Formula & Space group & Case & Method & Remark & Computed E_g [eV] & experimental value \\
\hline
Ga4PAsSb2 & P1, No. 1 & Cm site ordering, fraction of unlike pairs = 54% & DFT-LDA & - & 0.20 & - \\
CsK3 & Fm-3m, No. 225 & - & PBE+D4 & - & 0.00 & - \\
PdAuBi8 & C222, No. 21 & -3% (100) biaxial strain, out-of-plane dimension fixed & GGA-PBEsol & - & 0.00 & - \\
Sr4As2O & I4/mmm, No. 139 & - & HSE06@PBE & - & 1.96 & - \\
SnSiO4 & Fmmm, No. 69 & using the GeSiO4 cell parameters & revPBE & - & 2.90 & - \\
NaLiAl2S4 & C2221, No. 20 & - & GGA-PBEsol & - & 3.42 & - \\
Sn2BiTaO6 & Fm-3m & - & GGA-PBE & doubtful & 0.45 & - \\
Sc3AlN4 & I4/mmm, No. 139 & - & r²SCAN & - & 0.75 & - \\
MgBe2P2 & P-3m1 & -2.4% uniaxial strain along [11-20], other dimensions held & DFT-LDA & - & 0.28 & - \\
GaN & - & (0001) biaxial strain, ε = -2% & GW (G₀W₀@PBEsol) & - & 3.27 & unstrained GaN (P63mc): band gap = 3.4 eV (bulk) \\
wurtzite AlSb & - & - & DFT-LDA & - & 1.05 & AlSb (zincblende, F-43m): band gap = 1.63 eV \\
TaO2 & P42/mnm, No. 136 & using the HfO2 cell parameters & HSE & - & 0.00 & TaO2 (P42/mnm): band gap = 0.3 eV (film, spectroscopic ellipsometry) \\
ZrMoCN & P-3m1 & +3% biaxial strain in the (0001) plane & PW91 & - & 0.00 & - \\
tetragonal PbO & - & - & HSE06@PBE & - & 2.01 & band gap = 1.9 eV (litharge (α, tetragonal)) \\
In3GaSe4 & Cmmm, No. 65 & +3% strain along [001], no Poisson relaxation & rev-vdW-DF2 & - & 0.00 & - \\
Al2Ga2P3As & Pm, No. 6 & pressurized to 1 GPa & GW (G₀W₀@PBE) & - & 1.91 & - \\
NiAgIn4 & I422 & +0.5% biaxial strain in the (001) plane & r²SCAN & - & 0.00 & - \\
Hg2ZnTe3 & C2, No. 5 & - & PBE0@PBE & - & 1.46 & - \\
TaNbO5 & I4mm, No. 107 & - & PBE0@PBE & - & 3.83 & - \\
In2PAs & Cm, No. 8 & ε_[100] = +2%, uniaxial & DFT-LDA & - & 0.00 & - \\
InGaAl2P4 & Pm & Pm order with 62% unlike pairs & mBJ & - & 2.11 & - \\
FeSi-type RuGe & - & - & GGA-PBE & doubtful: the gap is so narrow that the bands may be crossed or inverted & 0.13 & band gap = 0.15 eV (B20 cubic, ceramic, electrical resistivity) \\
nitratine (NaNO3) & R-3c & - & DFT-LDA & - & 2.86 & - \\
SnZnO2 & C2/m, No. 12 & - & HSE & - & 0.00 & - \\